{"formula": "TlAl₂TeBr₅", "sg": "No. 6", "xc": "a learned potential, harmonic, on a structure that the potential relaxed and DFT didn't", "lowest Γ-point optical phonon frequency from a machine-learned potential (negative if imaginary) [cm-1]": 26, "highest zone-centre mode wavenumber from an ML force field neglecting LO/TO splitting [cm-1]": 466, "phonon ω_min over cell-doubling q (ML potential, < 0 if imaginary) [cm-1]": 16, "MLIP minimum phonon frequency ω_min (negative if imaginary, otherwise 0) [cm-1]": 0, "maximum phonon frequency (machine-learning potential) [cm-1]": 475, "average phonon frequency from a machine-learning interatomic potential [cm-1]": 142}
{"formula": "tetragonal barium molybdate", "xc": "PET-OMat, harmonic (on a structure that the potential relaxed and DFT didn't)", "lowest Γ-point optical phonon frequency from a machine-learned potential (negative if imaginary) [cm-1]": 75, "highest zone-centre mode wavenumber from an ML force field neglecting LO/TO splitting [cm-1]": 823, "phonon ω_min over cell-doubling q (ML potential, < 0 if imaginary) [cm-1]": 47, "MLIP minimum phonon frequency ω_min (negative if imaginary, otherwise 0) [cm-1]": 0, "maximum phonon frequency (machine-learning potential) [cm-1]": 842, "average phonon frequency from a machine-learning interatomic potential [cm-1]": 317, "lab value": "highest zone-centre phonon 892 cm⁻¹ (spontaneous Raman)"}